Ni4BGe (space group #123), in the Ni4BSi lattice; PBEsol; elastic constant C33 322.2 GPa; elastic constant C44 37.95 GPa; Poisson's ratio (Hill average) 0.392; longitudinal speed of sound in a polycrystal 6.247 km/s; transverse speed of sound in a polycrystal 2.632 km/s; elastic Debye temperature 403.0 K
intermetallic MgZrPdZn (space group #216); PBEsol; lowest optical phonon at the zone centre (negative if imaginary) 109.0 cm⁻¹
In3AlO (space group Pm-3m); r2SCAN; density of states within about 0.2 eV of the Fermi level 0.535 states/eV per atom
intermetallic Fe2PtCoNi4 (space group #123); PBEsol+DMFT; largest lasting moment of a d shell in the paramagnet 2.523 μB; largest instantaneous moment of a d shell 2.748 μB
InAl2As3 (space group Cm), Cm order; r2SCAN; energy of formation -0.54 eV per atom
intermetallic PuIn3 (space group #123), ε_biax = +2.4% in the (001) plane; MS0 (remark: not the ground state); net moment 0.00 μB per atom
Al8Sb7As (space group #42); r2SCAN; longitudinal speed of sound in a polycrystal 4.980 km/s; transverse speed of sound in a polycrystal 2.849 km/s; elastic Debye temperature 308.1 K
intermetallic ZnNi5 (space group #189), in the MgNi5 lattice; PBEsol; mean distance to the nearest neighbour 2.492 Å; mean distance from the Zn site to its 12 nearest neighbours 2.537 Å
intermetallic Ti4CoCu8Al3 (space group #123), ε_biax = +1.6% in the (001) plane; PBEsol (remark: doubtful); energy relative to the unstrained cell 1.729 meV/atom
intermetallic CrFePt6 (space group #123); vdW-DF-cx; density of states within about 0.2 eV of the Fermi level 1.237 states/eV per atom; spin polarisation near the Fermi level 33.49 %; largest spin moment on one atom 3.270 μB
intermetallic Mn2CoPt2Pd3 (space group #38); PET-OMat-S (machine-learned potential); bulk modulus 137 GPa
YTaN2O (space group #99), pressurized to 10 GPa; r2SCAN; hole mass (harmonic mean over directions) 0.441 m_e
CdMg3S2Te2 (space group #160); r2SCAN; density 3.714 g/cm³; mean distance to the nearest neighbour 2.573 Å; lattice constant a 4.295 Å; lattice constant c 42.36 Å; mean distance from the Mg site to its 4 nearest neighbours 2.601 Å
LiNbO3-type ZnSnO3; r2SCAN0; volume 11.1 Å³ per atom
NiAl2 (space group C2/m), -1.5% biaxial strain in the (100) plane; r2SCAN; lattice constant a 13.46 Å; lattice constant b 2.738 Å; lattice constant c 4.393 Å; density 4.800 g/cm³; mean distance to the nearest neighbour 2.486 Å; shortest distance from Ni to its first shell of neighbours 2.457 Å
chalcopyrite CuGaTe2 (space group #122), -1.5% [100] uniaxial strain; TASK; hole mass (harmonic mean over directions) 0.214 m_e [lab value: CuGaTe2 (I-42d): hole mass 0.65 m_e (powder, doped, 300 K, density-of-states mass from measured Seebeck and Hall data)]
TaIr3Al2 (space group P63/mmc); rVV10; density of states within about 0.4 eV of the Fermi level 0.417 states/eV per atom
chalcopyrite AgInS2 (space group I-42d), -1.5% uniaxial strain along [110], other dimensions held; HSE06; mean electron mass 0.16 electron masses
intermetallic Fe2Pt3Pd7 (space group #12), shear strain of +5.4% between the [010] and [100] directions; PBEsol; net moment 0.75 μB per atom
Nb4GaC3 (space group P63/mmc); PET-MAD-S 1.6 (machine-learned potential); shear modulus (Hill average) 111.2 GPa; Young's modulus (Hill average) 281.1 GPa; elastic constant C11 321.8 GPa; elastic constant C12 121.7 GPa; elastic constant C13 139.2 GPa; elastic constant C33 345.1 GPa
VZrPt2S8 (vanadium zirconium platinum sulfide) (space group #156); LDA; net moment 0.09 μB per atom
Sr2CoO2ClI (space group #107); OFR2; density of states within about 0.2 eV of the Fermi level 0.159 states/eV per atom; spin polarisation near the Fermi level -53.10 %; largest spin moment on one atom 2.257 μB
B2 CoFe (space group Pm-3m), -0.8% uniaxial strain along [001]; EAM (force field); energy relative to the unstrained cell 0.170 meV/atom; uniaxial stress, positive in tension -0.597 GPa
CoIrAl2 (space group I4/mmm), on the lattice of CoNiAl2; r2SCAN; density of states within about 0.2 eV of the Fermi level 0.342 states/eV per atom